formula; space group; theory; result; lab value
theta-CuAl2; I4/mcm; MS2; "shear modulus (isotropic average) 48.5 GPa; Young's modulus of a randomly oriented polycrystal 127 GPa; isotropic Poisson's ratio 0.310; elastic stiffness constant C11 197 GPa; elastic stiffness constant C12 71.6 GPa; elastic stiffness constant C13 63.8 GPa"; shear modulus 41.4 GPa (4.2 K, ultrasonic pulse-echo), Young's modulus 109.9 GPa (theta phase, 4.2 K, pulse-echo-overlap ultrasound), Poisson's ratio 0.34 (4.2 K, ultrasonic pulse-echo)
scheelite-type hafnium germanate; -; revTPSS; mean atomic volume 10 Å³ per atom; volume 10.34 Å³/atom (diffraction)